[PET-OMAD-S (machine-learned potential)] Ta2O5 (tantalum(V) oxide) in Pmmn, orthorhombic (remark: doubtful): V/N = 14 Å^3/atom [experiment: Ta2O5 (Pmmm): volume = 12.73 Å³/atom (diffraction)]